First-principles data

With PET-OMat-S (machine-learned potential), we obtain for cubic Pb<sub>3</sub>WS<sub>6</sub> (space group Fm-3m, No. 225) an average volume per atom of 26.2 Å³ per atom.
Calculations on trigonal In<sub>3</sub>GaAs<sub>4</sub> (space group P3m1, No. 156) with DFT-r2SCAN yield a B<sub>0</sub> of 57 GPa.
Calculations on ZrSi3CGe3 (space group R3m) with DFT-r2SCAN yield a volumetric mass density of 4.482 g/cm³, a nearest-neighbor distance averaged over all atoms of 2.128 Å, an a-axis length of 7.077 Å, a unit-cell edge length c of 10.39 Å and an average distance from the Zr site to its 4 nearest neighbors of 2.518 Å.
With DFT-PBEsol, we obtain for monoclinic TiNb<sub>2</sub>TaC<sub>4</sub> (space group P2/m, No. 10) (+3.6% [010] uniaxial strain) an average volume per atom of 10.9 Å³ per atom.
Calculations on hexagonal IrPd<sub>3</sub> (space group P-6m2, No. 187) (at 4 gigapascals) with PET-OMat-S (machine-learned potential) yield an average volume per atom of 14.8 Å³ per atom.
Calculations on quartz (silica) (space group P3<sub>1</sub>21, No. 152) (biaxial ε<sub>∥</sub> = -3%, (0001) plane) with MS2 yield an average volume per atom of 12.1 Å³ per atom. When unstrained SiO2 (P3221) is measured, the volume is 13.03 Å³/atom (diffraction).
Calculations on tetragonal hafnium titanate (space group P-4m2, No. 115) with vdW-DF (remark: doubtful: it includes the strain energy of another functional's geometry) yield a formation energy of -3.42 eV atom⁻¹. In the lab, HfTiO4 (orthorhombic alpha-PbO2 type, disordered, Pbcn) shows a formation enthalpy of -2034 kJ/mol (powder, 298 K, oxide-melt solution calorimetry with tabulated oxide enthalpies).
Calculations on a sheet of Ge3S2Se4 (on the lattice of Sn3S2Se4) with DFT-r2SCAN (remark: doubtful) yield a conduction band minimum below the vacuum level of 6.10 eV.
Calculations on trigonal WMo<sub>3</sub>S<sub>4</sub>Se<sub>4</sub> (space group P3m1, No. 156) (+3% strain along [11-20], no Poisson relaxation) with GFN1-xTB (tight binding) (remark: doubtful: it relaxed to a cell whose proportions differ from the given one's by over 8%) yield a strain energy per atom of 7.293 meV atom⁻¹ and a uniaxial stress (+ tensile, − compressive) of 4.060 GPa.
With DFT-r2SCAN, we obtain for orthorhombic KScPb<sub>2</sub>O<sub>6</sub> (space group Amm2, No. 38) (at 10 gigapascals) an a-axis length of 8.267 Å, a unit cell dimension b of 5.760 Å, a unit-cell edge length c of 5.895 Å, a volumetric mass density of 7.034 g/cm³, a nearest-neighbor distance averaged over all atoms of 2.127 Å and an average distance from the Pb site to its 6 nearest neighbors of 2.105 Å.
With PBE0, we obtain for orthorhombic Ba<sub>3</sub>ZrTi<sub>2</sub>O<sub>9</sub> (space group Amm2, No. 38) a calculated lowest direct bandgap of 4.516 eV.
With DFT-PBEsol, we obtain for monoclinic CdZn<sub>2</sub>O<sub>3</sub> (space group C2, No. 5) a formation energy of -1.31 eV atom⁻¹.
With DFT-r2SCAN, we obtain for tetragonal Rb<sub>4</sub>CuMnF<sub>8</sub> (space group I4/mcm, No. 140) a magnetic moment of 0.43 μ_B/atom.
Calculations on C40 vanadium disilicide (space group P6<sub>2</sub>22, No. 180) with DFT-PBE yield an electronic density of states near the Fermi level (within about 0.2 eV) of 0.582 states/eV per atom.
Calculations on InGa5As3Sb3 (space group Cm) with SevenNet-0 (machine-learned potential) (remark: without LO-TO splitting) yield a top zone-centre optical mode of 204 cm⁻¹.
With DFT-PBE, we obtain for orthorhombic Zr<sub>3</sub>NbN<sub>4</sub> (space group Cmmm, No. 65) (+2.25% [001]/[010] shear strain) an electronic density of states near the Fermi level (within about 0.2 eV) of 0.378 states/eV per atom.
Calculations on trigonal TaCrAlC (space group P-3m1, No. 164) with DFT (LDA) yield an electronic density of states near the Fermi level (within about 0.2 eV) of 0.475 states/eV per atom.
With PBEsol+D3(BJ), we obtain for trigonal CdB<sub>2</sub>I<sub>8</sub> (space group P-3m1, No. 164) a CBM effective mass of 0.29 m_0.
With DFT-PBE, we obtain for V2MnSi (space group Fm-3m) (remark: doubtful) a magnetic moment of 0.17 μ_B/atom.
Calculations on trigonal CoCuIn<sub>3</sub> (space group P3m1, No. 156) with PET-OMat-S (machine-learned potential) yield an elastic tensor component C<sub>44</sub> of 40.07 GPa, a Poisson's ratio (Voigt–Reuss–Hill average) of 0.299, a longitudinal wave velocity of the polycrystalline aggregate of 4.016 km/s, a polycrystalline shear wave velocity of 2.150 km/s and a θ<sub>D</sub> from elastic constants of 269.4 K.
With DFT-r2SCAN, we obtain for monoclinic Ti<sub>2</sub>PtPdSi<sub>4</sub> (space group Pm, No. 6) (-2% [010] uniaxial strain) a calculated energy gap of 0.00 eV.
With DFT-PBE, we obtain for HfTi3O8 (space group C2/m) (-0.8% uniaxial strain along [001]) an average volume per atom of 11.2 Å³ per atom.
With DFT-PBEsol, we obtain for orthorhombic tantalum pentoxide (space group Pmmn, No. 59) (biaxial ε<sub>∥</sub> = -2.4%, (001) plane) a strain energy per atom of 25.48 meV atom⁻¹ and an average in-plane stress (tensile positive) of -11.78 GPa.
With DFT-r2SCAN, we obtain for W4N3 (space group I4/mmm) (at 4 GPa) an average volume per atom of 11.0 Å³ per atom.